Simulation summary

Task: estimate the r2SCANh result for claudetite I (arsenic trioxide).
Answer: a-axis length 4.575 angstrom, length of lattice vector b 13.198 angstrom, unit cell dimension c 6.815 angstrom and β 127.75 °
Measurements on As2O3 (P21/c) find a = 4.546, b = 13.001 Å (X-ray diffraction, on the paper's own axes).

Task: estimate the SCAN result for L12 scandium trialuminide.
Answer: a-axis length 4.080 angstrom
In the lab, ScAl3 (Pm-3m) shows a = 4.103 Å (L12 ordered cubic, 300 K).

Q: What does r2SCAN+D3 give for CsInCl3 (I4/m, #87)?
A: The a-axis length is 16.933 angstrom and the unit cell dimension c is 11.019 angstrom.

Q: What does vdW-DF-cx give for tantalum pentachloride (C2/m, #12)?
A: The a-axis length is 18.698 angstrom, the length of lattice vector b is 17.928 angstrom, the unit cell dimension c is 5.918 angstrom and the β is 90.46 °.

Q: What does r2SCAN+D4 give for α-Ce3Al?
A: The a-axis length is 6.733 angstrom and the unit cell dimension c is 5.304 angstrom.
In experiments on it, a = 7.04, c = 5.451 Å (α, hexagonal).

Q: What does B3LYP give for antifluorite Rb2S (Fm-3m)?
A: The a-axis length is 7.892 angstrom.
In the lab, Rb2S (Fm-3m) shows a = 7.65 Å (antifluorite).

Q: What does BEEF-vdW give for paramelaconite (Cu4O3)?
A: The a-axis length is 5.983 angstrom and the unit cell dimension c is 9.943 angstrom.
Measurements on it find a = 5.837, c = 9.932 Å (paramelaconite).

Task: estimate the DFT (LDA) result for BaPd(IO3)4 (P1).
Answer: a-axis length 5.571 angstrom, length of lattice vector b 7.090 angstrom, unit cell dimension c 7.718 angstrom, interaxial angle alpha 105.63 °, β 92.10 ° and lattice angle γ 113.16 °

Q: What does MS2 give for tetragonal ADA (ammonium dihydrogen arsenate)?
A: The a-axis length is 7.597 angstrom and the unit cell dimension c is 7.859 angstrom.
As measured, it has a = 7.694, c = 7.718 Å (tetragonal, paraelectric).

Q: What does optB86b-vdW give for corundum-type Mg4Ta2O9 (P-3c1, #165)?
A: The a-axis length is 5.178 angstrom and the unit cell dimension c is 14.073 angstrom.
When Mg4Ta2O9 (P-3c1) is measured, a = 5.161, c = 14.043 Å.

Task: estimate the optB86b-vdW result for zincblende zinc sulfide (F-43m, #216).
Answer: a-axis length 5.403 angstrom
When ZnS (F-43m) is measured, a = 5.406 Å (zincblende).

Q: What does r2SCAN+D4 give for beta-brass (CuZn) (Pm-3m, #221)?
A: The a-axis length is 2.906 angstrom.
Experiment gives it a = 2.945 Å (CsCl type).

Q: What does r2SCAN+rVV10 give for chalcopyrite lithium indium telluride (I-42d, #122)?
A: The a-axis length is 6.441 angstrom and the unit cell dimension c is 12.598 angstrom.
Measurements on it find a = 6.398, c = 12.46 Å (chalcopyrite).

Task: estimate the revTPSS result for 1T-chromium ditelluride.
Answer: a-axis length 3.766 angstrom and unit cell dimension c 6.145 angstrom
In experiments on it, a = 3.782, c = 6.02 Å (single crystal, 120 K, single-crystal X-ray diffraction).

Task: estimate the PBE0 result for CePt (Cmcm, #63).
Answer: a-axis length 3.914 angstrom, length of lattice vector b 11.253 angstrom and unit cell dimension c 4.474 angstrom
Experimentally, it has a = 3.884, b = 10.845, c = 4.516 Å (diffraction, on the paper's own axes).

Q: What does rVV10 give for boron carbide (Cm, #8)?
A: The a-axis length is 8.776 angstrom, the length of lattice vector b is 5.615 angstrom, the unit cell dimension c is 5.066 angstrom and the β is 118.84 °.